At the RPBE level, CoNiAlIn in I4/mmm shows a density of electronic states g(E) within roughly 0.4 eV on either side of the Fermi level of 0.510 states/eV per atom, a spin polarization P close to the Fermi level of 1.87 % and a maximum local spin moment of 0.664 μB.
At the r²SCAN level, a FeB-type YPt(100) slab (10.4 Å thick film) shows a density of electronic states g(E) within roughly 0.2 eV on either side of the Fermi level of 0.627 states/eV per atom.
At the GGA-PBE level, a 2D slab of Hf2TiS6 in C2/m (number of layers: 2) shows a calculated smallest direct gap of 0.530 eV.
At the r²SCAN level, AlSb in F-43m shows an atomic volume of 29.6 Å3/atom. In experiments on it, the volume is 28.86 Å³/atom (diffraction).
At the GGA-PBE level, 2H-SiC in P63mc shows a lattice constant a of 3.091 Å, a unit cell dimension c of 5.072 Å, a ρ of 3.174 g/cm³, a mean NN distance of 1.892 Å and an average bond length from Si to its 4 closest atoms of 1.896 Å. Measurements on it find a = 3.08, c = 5.05 Å (2H (wurtzite)) and a density of 3.2 g/cm³ (2H wurtzite, single crystal, X-ray density, X-ray diffraction).
According to GGA-PBE, C incorporated on the N sublattice (C_{N}) (3-fold site) in V2SiN2S2 in P-6m2 (-2.4% biaxial strain in the (0001) plane (indexed on the ordered cell), 1 in 8) has a lattice constant a of 2.948 Å, a unit cell dimension c of 10.70 Å, an average distance from the dopant site to its 3 nearest neighbors of 1.702 Å and a relative change in volume per atom of 2.322 %.
According to AM05, HfVO4 in I-4m2 (remark: doubtful) has a density of electronic states g(E) within roughly 0.4 eV on either side of the Fermi level of 0.443 states/eV per atom and a spin polarization P close to the Fermi level of 90.78 %.
At the GGA-PBEsol level, the (001) surface of CeTe in Fm-3m (6.2 Å film) shows a density of electronic states g(E) within roughly 0.2 eV on either side of the Fermi level of 3.868 states/eV per atom, a spin polarization P close to the Fermi level of 81.39 % and a maximum local spin moment of 0.992 μB.
According to r²SCAN, O incorporated on the N sublattice (ON) (next to 1 Al, 4 Sc and 1 Y) in YSc2AlN4 in Cm (1-in-16 replacement) has a ΔE_sub of -2.77 eV.
At the GGA-PBE level, a TiSi(100) slab in Cmmm (9.1 Å thick film) shows an E_surf of 1.60 J/m².
At the GGA-PBEsol level, an alpha-Fe(111) slab (7.2 Å thick film) shows an E_surf of 3.19 J/m². When Fe (Im-3m) is measured, the mean surface energy is 1.95 J/m² (in ultra high vacuum or helium).
According to PET-MAD-S 1.6 (machine-learned potential), a ZrTaB2(10-10) slab in R-3m (4.8 Å thick film) has an E_surf of 2.72 J/m².